According to r2SCAN meta-GGA, Rb2Na5O2Cl3 [I4/mmm, No. 139] has a theoretical band gap E_g of 2.44 eV.
At the HSE06 hybrid DFT level, HfZrO2 [P-6, No. 174] shows a theoretical band gap E_g of 0.18 eV.
According to r2SCAN meta-GGA, Ti2WC3 [C2/m, No. 12] has a theoretical band gap E_g of 0.00 eV.
At the HSE06 hybrid DFT level, K2BeZnP2 [Pmmn, No. 59] shows a theoretical band gap E_g of 1.65 eV.
At the HSE06 hybrid DFT level, schiavinatoite (NbBO4) shows a theoretical band gap E_g of 4.27 eV.
At the HSE06 hybrid DFT level, potassium dihydrogen orthovanadate (KVO2(OH)2) [P21, No. 4] shows a theoretical band gap E_g of 5.23 eV.
According to r2SCAN meta-GGA, Sc2NF3 [Pn-3m, No. 224] has a theoretical band gap E_g of 2.06 eV.
At the r2SCAN meta-GGA level, ErNiC2 [Amm2, No. 38] (remark: 4f levels left out) shows a theoretical band gap E_g of 0.00 eV.
At the HSE06 hybrid DFT level, AgTaF6 [P42/mcm] shows a theoretical band gap E_g of 5.53 eV.
At the r2SCAN meta-GGA level, NdInTe3 [Cmcm, No. 63] (remark: 4f levels left out) shows a theoretical band gap E_g of 0.00 eV.
At the HSE06 hybrid DFT level, CaGeN2 [I-42d] shows a theoretical band gap E_g of 4.03 eV.
According to DD-r2SCANH with spin-orbit coupling, BaWS4 [I-4, No. 82] has a theoretical band gap E_g of 2.76 eV.
According to HSE06 hybrid DFT, RbKWO4 [C2/m] has a theoretical band gap E_g of 6.19 eV.
At the r2SCAN meta-GGA level, TbAl2 [P6/mmm] (remark: 4f levels left out) shows a theoretical band gap E_g of 0.00 eV.
According to r2SCAN+rVV10, CsNa3U4Mo2O20 [P-1, No. 2] has a theoretical band gap E_g of 2.17 eV.
At the HSE06 hybrid DFT level, PdInCl7 [C2/m] shows a theoretical band gap E_g of 1.42 eV.
According to HSE06 hybrid DFT, ZrNF [P21/c] has a theoretical band gap E_g of 3.30 eV.
According to r2SCAN meta-GGA, Rh2InSn3 [Cmmm, No. 65] has a theoretical band gap E_g of 0.00 eV.
At the r2SCAN meta-GGA level, MgNiSi [Pnma] shows a theoretical band gap E_g of 0.00 eV.
According to optB86b-vdW, thorium oxide selenide (ThOSe) [P4/nmm, No. 129] has a theoretical band gap E_g of 0.77 eV. When it is measured, the band gap is 1.65 eV (single crystal, single-crystal optical absorption).
At the r2SCAN meta-GGA level, Ra2PdAu [P21/m] (no spin) shows a theoretical band gap E_g of 0.00 eV.
According to r2SCAN meta-GGA, GdPt3Ge [P4mm] has a theoretical band gap E_g of 0.00 eV.
At the DD-r2SCANH with spin-orbit coupling level, barium carbonate (BaCO3) [Pmmn, No. 59] shows a theoretical band gap E_g of 8.41 eV.
According to HSE06 hybrid DFT, Ca2PCl [Fd-3m, No. 227] has a theoretical band gap E_g of 2.25 eV.
According to r2SCAN+rVV10, BiSb3Se6 [Pmc21, No. 26] has a theoretical band gap E_g of 1.12 eV.
According to HSE06 hybrid DFT, Ba2OTe [P4/nmm, No. 129] has a theoretical band gap E_g of 2.65 eV. In experiments on it, the optical gap is 3.0 eV (approximate value).
At the r2SCANh level, rock-salt caesium hydride shows a theoretical band gap E_g of 3.26 eV. Measurements on it find a band gap of 4.4 eV (at zero pressure).
At the r2SCAN meta-GGA level, MgPtCu [Pnma, No. 62] shows a theoretical band gap E_g of 0.00 eV.
At the r2SCAN meta-GGA level, SrNi2As2 [I4/mmm] shows a theoretical band gap E_g of 0.00 eV. In the lab, it shows a band gap of 0 eV (a metal, no gap).
According to r2SCAN meta-GGA, MoReP [Pnma, No. 62] has a theoretical band gap E_g of 0.00 eV.
According to HSE06 hybrid DFT, α-potassium fluotantalate has a theoretical band gap E_g of 7.96 eV.
At the DD-r2SCANH with spin-orbit coupling level, scheelite-type silver pertechnetate [I41/a, No. 88] shows a theoretical band gap E_g of 3.15 eV.